Computed values

Within GGA-PBE, CoAgCu6 [P4/mmm] is found to have a largest spin moment on one atom of 1.391 μB.
Mn3B2HfO8 [Pmc21] was studied in r²SCAN, where its largest spin moment on one atom equals 4.580 μB.
Within GGA-PBE, KRuO4 [I41/a] (+4.5% biaxial strain in the (110) plane, other dimensions held) is found to have a largest spin moment on one atom of 0.469 μB. Experimentally, KRuO4 (I41/a) has an ordered moment of 0.57 μB (for Ru, estimated from a single weak magnetic reflection, at 3.5 K, by neutron diffraction, on a powder).
Within GGA-PBEsol, In2MnSnTe4 [#121] ((001)-plane biaxial strain: -1.6%) is found to have a largest spin moment on one atom of 4.041 μB, an energy relative to the unstrained cell of 1.855 meV/atom and a mean in-plane stress, positive in tension of -0.656 GPa.